Computed values

| compound | symmetry | case | theory | remark | result | observed |
|---|---|---|---|---|---|---|
| CaPdBi | Pnma | (100) surface, 14.8 Å film | BEEF-vdW | doubtful: it includes the strain energy of another functional's geometry | surface energy 0.81 J/m2 | - |
| delafossite CuGaO2 | - | Cr_Cu, with 14.3% chromium | HSE06 | - | calculated widest gap near the Fermi level 1.062 eV; calculated gap between filled and empty levels 1.062 eV; net spin moment of the cell 5 μB; largest spin moment on one atom 4.019 μB | undoped CuGaO2 (R-3m): band gap = 2.55 eV (powder, optical absorption) |
| C2HfNTi2 | P3m1, no. 156 | (11-20) face, 9.3 Å thick film | r2SCAN | - | surface energy 3.55 J/m2 | - |
| AuMgPtSc | F-43m, no. 216 | (110) face, 11.5 Å thick film | PBEsol | - | density of states within about 0.2 eV of the Fermi level 0.609 states/eV per atom | - |